Calculated properties

formula  symmetry  system  observed  method  result
GaN  -  -  band gap 3.39 eV (wurtzite, 298 K)  GW (G0W0 from PBEsol)  calculated lowest direct bandgap 3.146 eV
beta-cristobalite SiO2  I-42d  at 4 GPa  SiO2 (P3221) at ambient pressure: volume 13.03 Å³/atom (diffraction)  PET-OMat-S (machine-learned potential)  cell volume per atom 13.5 Å^3/atom